DFT results

- ZrTiAl2 [P4/mmm]: DFT (r2SCAN) average volume per atom 17.7 Å3/atom
- ordered Rb₀.₅K₀.₅ZnP [P3̄m1, #164]: PET-OMAD-S (machine-learned potential) average volume per atom 24.6 Å3/atom
- WRhCu₂ intermetallic [P4/mmm, #123]: hybrid DFT (HSE06) average volume per atom 13.4 Å3/atom
- BaZnBiBr [R-3m]: r²SCAN+SOC average volume per atom 34.8 Å3/atom
- Ag₄Al intermetallic [I4/m, #87]: optPBE-vdW average volume per atom 17.5 Å3/atom
- Ba2Mg2As2O [I4/mmm]: MACE-MPA-0 (machine-learned potential) average volume per atom 23.9 Å3/atom
- vanadium chromium boride VCrB₂ [Amm2, #38], under 2.5 GPa: hybrid DFT (HSE06) average volume per atom 8.4 Å3/atom
- potassium gold sulfide KAuS [Pnma, #62]: PET-MAD-S 1.6 (machine-learned potential) average volume per atom 31.3 Å3/atom; vs expt.: KAuS (Cmcm): volume 26.89 Å³/atom (diffraction)
- barium aluminum oxide BaAl₂O₄ [P6₃22, #182], under uniaxial strain of +1.5% in the [11̄00] direction: rigid-ion Morse (force field) average volume per atom 14.8 Å3/atom; vs expt.: unstrained BaAl2O4 (P6322): volume 14.82 Å³/atom (diffraction)
- In₅NP₂As₂ [R3m, #160], under 2 GPa: r²SCAN+D3(BJ)-ATM average volume per atom 23.8 Å3/atom
- Rb2TlNO4 [Imm2]: MACE-MPA-0 (machine-learned potential) average volume per atom 19.3 Å3/atom
- beryllium cadmium selenide BeCdSe₂ [Cm, #8], under 1 GPa: hybrid DFT (HSE06) average volume per atom 21.9 Å3/atom
- In2Ga2PSb3 [P3m1]: optB88-vdW average volume per atom 30.5 Å3/atom
- CuAgZnSnS₄ [I4̄, #82]: SevenNet-l3i5 (machine-learned potential) average volume per atom 22.0 Å3/atom
- WNbAl₁₀ intermetallic [P312, #149]: hybrid DFT (HSE06) average volume per atom 15.6 Å3/atom
- NbAsP [P1̄, #2]: PET-MAD-S 1.6 (machine-learned potential) average volume per atom 17.3 Å3/atom
- lanthanum manganese zinc nitride La₆MnZnN₂ [I4/mmm, #139], +2.4% isotropic strain within the (110) plane: DFT-PBEsol average volume per atom 23.8 Å3/atom
- C54 RuAl₂, +0.5% isotropic strain within the (100) plane: hybrid DFT (HSE06) average volume per atom 13.7 Å3/atom
- iridium boride IrB₄ [R3̄m, #166]: DFT (r2SCAN) average volume per atom 8.4 Å3/atom
- Zn2SSe [R3m]: DFT (LDA) average volume per atom 20.5 Å3/atom
- LiNbO3-type LiTaO₃, under uniaxial strain of -3% in the [0001] direction: MS1 average volume per atom 10.4 Å3/atom; vs expt.: unstrained LiTaO3 (R3c): volume 10.57 Å³/atom (293 K, diffraction)
- SrAu₂Sn intermetallic [R3̄m, #166]: DFT (LDA) average volume per atom 24.0 Å3/atom
- LaZnInGa₂ intermetallic [Imm2, #44]: r²SCAN+SOC average volume per atom 21.5 Å3/atom
- ordered In₀.₅Ga₀.₅P₀.₅As₀.₅ [P3m1, #156]: BEEF-vdW average volume per atom 25.5 Å3/atom